Simulation summary

Br$_3$F (Cmc2$_1$) by LDA (remark: without LO-TO splitting) → maximum zone-center phonon frequency (no LO-TO splitting) 369 cm^-1
Pd$_2$Co$_3$Ni$_2$ (R3m) by SevenNet-0 (machine-learned potential) (remark: without LO-TO splitting) → maximum zone-center phonon frequency (no LO-TO splitting) 309 cm^-1
YLuBi$_2$ (P4/mmm) by PBEsol (remark: without LO-TO splitting) → maximum zone-center phonon frequency (no LO-TO splitting) 158 cm^-1
Pd$_3$Al$_5$ (Pmmm) by MACE-MPA-0 (machine-learned potential) (remark: without LO-TO splitting) → maximum zone-center phonon frequency (no LO-TO splitting) 329 cm^-1
Ga$_6$AlP$_6$As (R3m) by SevenNet-0+D3(BJ) (machine-learned potential) (remark: without LO-TO splitting) → maximum zone-center phonon frequency (no LO-TO splitting) 392 cm^-1
parawollastonite-type CdSiO$_3$ by r2SCAN (remark: without LO-TO splitting) → maximum zone-center phonon frequency (no LO-TO splitting) 1127 cm^-1
Co$_2$NbGe$_2$ (P4/mbm) by PBEsol (remark: without LO-TO splitting) → maximum zone-center phonon frequency (no LO-TO splitting) 293 cm^-1
LiBiO$_2$ (P6$_3$/mmc) by PBEsol (remark: without LO-TO splitting) → maximum zone-center phonon frequency (no LO-TO splitting) 858 cm^-1
Cs$_6$BiSbS$_6$ (R3m) by PET-OMAD-S (machine-learned potential) (remark: without LO-TO splitting) → maximum zone-center phonon frequency (no LO-TO splitting) 329 cm^-1
Mg$_2$ScCrO$_6$ (C2/m) by SevenNet-0 (machine-learned potential) (remark: without LO-TO splitting) → maximum zone-center phonon frequency (no LO-TO splitting) 659 cm^-1
Mg3Au2Hg2Sb4 (P-3m1) by PET-OMAD-S (machine-learned potential) (remark: without LO-TO splitting) → maximum zone-center phonon frequency (no LO-TO splitting) 197 cm^-1
C32H30O8S2 (P-1) by PET-OMAD-S+D3(BJ) (machine-learned potential) (remark: without LO-TO splitting) → maximum zone-center phonon frequency (no LO-TO splitting) 3107 cm^-1
O3-NaCoO$_2$ by PET-MAD-S 1.6+D3(BJ) (machine-learned potential) (remark: without LO-TO splitting) → maximum zone-center phonon frequency (no LO-TO splitting) 583 cm^-1 [expt.: highest zone-centre phonon 586 cm⁻¹ (powder, Raman scattering)]
Nb$_7$W$_6$O$_{30}$ (P3) by r2SCAN (remark: without LO-TO splitting) → maximum zone-center phonon frequency (no LO-TO splitting) 953 cm^-1
WNi$_7$ (Fm$\bar{3}$m) by PBEsol (remark: doubtful; without LO-TO splitting) → maximum zone-center phonon frequency (no LO-TO splitting) 288 cm^-1
MoCoNiSi$_6$ (Imm2) by MACE-MPA-0 (machine-learned potential) (remark: without LO-TO splitting) → maximum zone-center phonon frequency (no LO-TO splitting) 361 cm^-1
Zr$_3$ZnIn$_2$ (P4/mmm) by PBEsol (remark: without LO-TO splitting) → maximum zone-center phonon frequency (no LO-TO splitting) 197 cm^-1
CsIn$_4$I$_5$ (R$\bar{3}$m) by PET-OMat-S (machine-learned potential) (remark: without LO-TO splitting) → maximum zone-center phonon frequency (no LO-TO splitting) 85 cm^-1
β-U$_2$N$_3$ by r2SCAN (remark: doubtful; without LO-TO splitting) → maximum zone-center phonon frequency (no LO-TO splitting) 484 cm^-1
Al5P2As2Sb (C2) by GFN1-xTB (tight binding) (remark: without LO-TO splitting) → maximum zone-center phonon frequency (no LO-TO splitting) 416 cm^-1
Ti$_2$HfVN$_4$ (R3m) by PET-OMat-S (machine-learned potential) (remark: without LO-TO splitting) → maximum zone-center phonon frequency (no LO-TO splitting) 574 cm^-1
SnAg$_2$SbBi$_2$ (Cm) by r2SCAN (remark: without LO-TO splitting) → maximum zone-center phonon frequency (no LO-TO splitting) 117 cm^-1
cubic perovskite CaNbO3 (Pm-3m) by PBEsol (remark: without LO-TO splitting) → maximum zone-center phonon frequency (no LO-TO splitting) 659 cm^-1
C20H14N2S6 (P21/c) by HSE06+D3(BJ) (remark: without LO-TO splitting) → maximum zone-center phonon frequency (no LO-TO splitting) 3222 cm^-1
Hf$_6$CoS$_2$ (P$\bar{6}$2m) by PET-OMat-S (machine-learned potential) (remark: without LO-TO splitting) → maximum zone-center phonon frequency (no LO-TO splitting) 226 cm^-1
Ac$_2$HfN$_2$O$_2$ (I4/mmm) by PBEsol (remark: without LO-TO splitting) → maximum zone-center phonon frequency (no LO-TO splitting) 614 cm^-1
NpPt (Cmcm), +1% biaxial strain in the (001) plane by PBEsol (remark: without LO-TO splitting) → maximum zone-center phonon frequency (no LO-TO splitting) 129 cm^-1
BaIn$_2$O$_4$ (R$\bar{3}$m) by vdW-DF2 (remark: without LO-TO splitting) → maximum zone-center phonon frequency (no LO-TO splitting) 623 cm^-1
Co$_2$Ag (I4/mmm) by vdW-DF-cx (remark: without LO-TO splitting) → maximum zone-center phonon frequency (no LO-TO splitting) 276 cm^-1
CdZn3Se3Te (R3m) by MACE-MPA-0 (machine-learned potential) (remark: without LO-TO splitting) → maximum zone-center phonon frequency (no LO-TO splitting) 221 cm^-1
KLiMnCl$_6$ (P312) by MACE-MPA-0 (machine-learned potential) (remark: without LO-TO splitting) → maximum zone-center phonon frequency (no LO-TO splitting) 326 cm^-1
Y$_4$SnPTe$_2$ (P2/m) by SevenNet-0 (machine-learned potential) (remark: without LO-TO splitting) → maximum zone-center phonon frequency (no LO-TO splitting) 294 cm^-1